Simulation summary

PET-OMAD-S+D3(BJ) (machine-learned potential) predicts that Cs2Pt3S2Se2 (#42) (-2% (001) biaxial strain) has a volume per atom of 24.7 Å³/atom. LDA predicts that PtSTe (#8) (+1.5% uniaxial strain parallel to [010]) has a mean density of states in a window of roughly ±0.4 eV centred on EF of 0.309 states/eV per atom. PBEsol predicts that Ta2NbN3 (P-62m) (+3% shear strain between [1-100] and [11-20]) has a mean density of states in a window of roughly ±0.2 eV centred on EF of 0.128 states/eV per atom, a strain energy Es of 5.002 meV per atom and a shear stress of 4.770 GPa. WC predicts that LuAlO3 (R-3) (remark: doubtful) has a directionally averaged hole effective mass (harmonic mean) of 1.753 m₀. PBE predicts that IrCoSi4 (#123) has a mean density of states in a window of roughly ±0.2 eV centred on EF of 0.347 states/eV per atom. AM05 predicts that PbZnS2 (R-3m) (-4.5% biaxial strain in the (0001) plane, other dimensions held) has a directionally averaged hole effective mass (harmonic mean) of 0.301 m₀. PBE gives InGaAl2O6 (#8) (+1.5% (100) biaxial strain) a volume per atom of 11.3 Å³/atom. r²SCAN gives hcp Cu (#194) (+3% uniaxial strain parallel to [11-20]) a mean density of states in a window of roughly ±0.2 eV centred on EF of 0.311 states/eV per atom, an average Fermi velocity of 10.10 10⁵ m/s, a strain energy Es of 4.257 meV per atom and an applied uniaxial stress (σ > 0 for tension) of 3.704 GPa. EAM (force field) gives NiAg (#166) a volume per atom of 14.6 Å³/atom. PBEsol predicts that ThFe2 (#227) (nonmagnetic calculation) has a cell length a of 7.153 Å, a ρ of 12.48 g/cm³ and a mean nearest-neighbour (NN) spacing of 2.674 Å. r²SCAN gives TaVO5 (#6) (P = 3 GPa) a volume per atom of 12.0 Å³/atom. Experiment gives TaVO5 (Pnma) at ambient pressure a volume of 16.19 Å³/atom (diffraction). PBE predicts that rock salt VC (#225) has a B0 of 312 GPa.